First-principles data

With GGA-PBEsol, we obtain for antifluorite Rb2S [Fm-3m] (remark: without LO-TO splitting) a highest-frequency Γ mode without LO–TO splitting of 145 1/cm.
With PET-OMAD-S (machine-learned potential), we obtain for BaCd2P2 [P-3m1] (remark: without LO-TO splitting) a highest-frequency Γ mode without LO–TO splitting of 254 1/cm. As measured, it has a highest zone-centre phonon of 262 cm⁻¹ (powder, Raman).